{"formula": "BaAu3Ge", "sg": "C2/m, #12", "case": "Sb atom occupying a Ge lattice site (SbGe), 1 out of 6", "xc": "SG4", "remark": "doubtful: it includes the strain energy of another functional's geometry", "substitution energy [eV]": 0.21}
{"formula": "CaPd2Au10", "sg": "P-1, #2", "case": "neutral Au vacancy (VAu) (10-fold site), 26-site supercell", "xc": "DFT-HSE06", "density of states within about 0.4 eV of the Fermi level [states/eV per atom]": 0.291}
{"formula": "Nb5CrMn4", "sg": "P4/mmm, #123", "case": "(110)-oriented surface, 8.6 Å thin film", "xc": "r2SCAN+rVV10", "net moment [μB per atom]": 0.54}
{"formula": "ordered Ga0.5Al0.5N", "sg": "Cm, #8", "case": "(010)-oriented surface, 4.7 Å thin film", "xc": "rev-vdW-DF2", "remark": "doubtful: it includes the strain energy of another functional's geometry", "surface energy [J/m²]": 2.31}
{"formula": "Zr3TiWSi3", "sg": "P-6c2", "case": "Hf substituting for Zr, 1 in 12", "xc": "DFT-HSE06", "substitution energy [eV]": 0.13}
{"formula": "Mo2CrRuN4", "sg": "P3m1, #156", "xc": "SevenNet-0 (machine-learned potential)", "lowest optical phonon at the zone centre (negative if imaginary) [cm⁻¹]": 52.21}
{"formula": "ordered Sn0.25Si0.25Ge0.5", "sg": "Pmc2_1, #26", "case": "Nb atom occupying a Sn lattice site (NbSn) (site 2 of 2), 1 out of 8", "xc": "r2SCAN+rVV10", "net spin moment of the cell [μB]": 1.035, "largest spin moment on one atom [μB]": 0.742}
{"formula": "BaMg6Sn2", "sg": "P4/mmm, #123", "case": "Li atom occupying a Mg lattice site (LiMg) (14-fold site), 1 out of 24", "xc": "rev-vdW-DF2", "density of states within about 0.4 eV of the Fermi level [states/eV per atom]": 0.307}
{"formula": "Sr2Nb2O7", "sg": "C2/m", "case": "(110) surface, 11.2 Å film", "xc": "rMS-RPBEl", "electron affinity [eV]": 1.55}
{"formula": "La4Bi3Te", "sg": "I4/mmm", "xc": "MACE-MPA-0 (machine-learned potential)", "bulk modulus [GPa]": 49}
{"formula": "NbRh2Al3", "case": "(110) film, approximately 8 Å thick, indexed in the ordered unit cell, with Ag on the outermost Al sites", "xc": "DFT-HSE06", "calculated band gap [eV]": 0.00}
{"formula": "TaS2", "sg": "R-3m, #166", "case": "Mo atom occupying a Ta lattice site (MoTa), 1 out of 8", "xc": "r2SCAN+D3(BJ)", "lattice constant a [Å]": 3.350, "lattice constant c [Å]": 35.96, "mean distance from the doped site to its 6 nearest neighbours [Å]": 2.444, "change in volume per atom [%]": -0.905}
{"formula": "La3AuS6", "sg": "P-1, #2", "case": "(110)-oriented surface, 7.1 Å thin film", "xc": "DFT-HSE06", "calculated band gap [eV]": 1.73}
{"formula": "ordered In0.6Ga0.2Al0.2Sb", "sg": "Imm2, #44", "case": "(100)-oriented surface, 9.0 Å thin film", "xc": "DFT-HSE06", "mean distance to the nearest neighbour [Å]": 2.729, "distance between the film's outermost nuclei [Å]": 7.469, "shortest distance between two atoms [Å]": 2.645}
{"formula": "NaMgCuF6", "sg": "P312, #149", "case": "(11-20)-oriented surface, 5.1 Å thin film", "xc": "DFT-PBEsol", "largest spin moment on one atom [μB]": 0.000}
{"formula": "Si2CGe", "sg": "C2, #5", "case": "(100)-oriented surface, 12.0 Å thin film", "xc": "rMS-RPBEl", "electron affinity [eV]": 4.55}
{"formula": "CaScSe2", "sg": "P4/nmm", "case": "(100) surface, 6.0 Å film", "xc": "DFT-r2SCAN", "density of states within about 0.2 eV of the Fermi level [states/eV per atom]": 0.544}
{"formula": "VS2N3Cl2", "sg": "P-1, #2", "case": "neutral N vacancy (Vac_N) (next to 2 S), 32-atom supercell, referenced to the pure elements", "xc": "PET-OMat-S+D3(BJ) (machine-learned potential)", "defect formation energy [eV]": -0.27}
{"formula": "ordered Ga0.875Al0.125P0.25As0.75", "sg": "R3m, #160", "case": "Si atom occupying a Ga lattice site (SiGa) (site 6 of 7), 1 out of 21", "xc": "SevenNet-0+D3(BJ) (machine-learned potential)", "substitution energy [eV]": 0.55}
{"formula": "Ti2WAl", "sg": "P4/mmm", "xc": "DFT-PBEsol", "energy of formation [eV per atom]": -0.29}
{"formula": "TiTaMo2", "sg": "P4mm, #99", "case": "neutral Mo on the Ti site (MoTi), 32-site supercell", "xc": "r2SCAN+D3(BJ)", "density of states within about 0.4 eV of the Fermi level [states/eV per atom]": 0.898}
{"formula": "ZrIrCuAl", "sg": "F-43m, #216", "case": "(110)-oriented surface, 6.6 Å thin film", "xc": "DFT-PBEsol", "surface energy [J/m²]": 1.77}
{"formula": "YRhAu2", "sg": "P4/mmm", "case": "neutral Au vacancy, 32-atom cell, from the pure elements", "xc": "DFT (LDA)", "remark": "doubtful: it includes the strain energy of another functional's geometry", "defect formation energy [eV]": 1.91}
{"formula": "SrMgAu", "sg": "Pnma, #62", "case": "(010)-oriented surface, 8.9 Å thin film", "xc": "BEEF-vdW", "remark": "doubtful: it includes the strain energy of another functional's geometry", "surface energy [J/m²]": 0.66}
{"formula": "half-Heusler TiNiGe", "sg": "F-43m", "xc": "DFT (LDA)", "shear modulus (Hill average) [GPa]": 93.96, "Young's modulus (Hill average) [GPa]": 238.6, "elastic constant C11 [GPa]": 281.9, "elastic constant C12 [GPa]": 117.8, "elastic constant C44 [GPa]": 102.9, "Poisson's ratio (Hill average)": 0.270}
{"formula": "ordered Mg0.375Cd0.625Se", "sg": "Pm, #6", "case": "neutral Se vacancy (VSe) (site 1 of 6), 32-site supercell", "xc": "MN15", "calculated widest gap near the Fermi level [eV]": 3.876, "calculated gap between filled and empty levels [eV]": 3.876}
{"formula": "Ru4RhAl5", "sg": "P4/m", "case": "(110) surface, 9.4 Å film", "xc": "DFT-HSE06", "density of states within about 0.2 eV of the Fermi level [states/eV per atom]": 0.442}
{"formula": "X1-Lu2SiO5", "case": "W atom occupying a Lu lattice site (WLu) (site 2 of 2), 1 out of 8", "xc": "HSEsol", "calculated widest gap near the Fermi level [eV]": 2.835, "calculated gap between filled and empty levels [eV]": 2.583, "net spin moment of the cell [μB]": 3, "largest spin moment on one atom [μB]": 1.701, "experiment": "undoped Lu2SiO5 (C2/c): optical gap = 6.6 eV (8 K)"}
{"formula": "In2AlF6", "sg": "C2/m, #12", "xc": "SG4", "calculated band gap [eV]": 0.00}
{"formula": "PdIn4", "sg": "P4/nbm, #125", "case": "(001)-oriented surface, 5.8 Å thin film", "xc": "DFT (LDA)", "remark": "doubtful: the k-mesh, or the interpolation on it, may be too coarse", "work function [eV]": 4.37}
{"formula": "YRh3Sn2", "sg": "P6mm, #183", "xc": "r2SCAN+D3(BJ)", "density of states within about 0.4 eV of the Fermi level [states/eV per atom]": 0.308}
{"formula": "TiMoC", "sg": "R3m, #160", "case": "B atom occupying a C lattice site (BC) (site 2 of 2), 1 out of 8", "xc": "SevenNet-0 (machine-learned potential)", "substitution energy [eV]": 0.48}